Computed values

CHGNet 0.3.0 (machine-learned potential) gives β-Cr2N in P-31m (-0.8% uniaxial strain along [0001]) a mean atomic volume of 9.6 A^3/atom. Experiment gives unstrained Cr2N (P-31m) a volume of 9.97 Å³/atom (diffraction).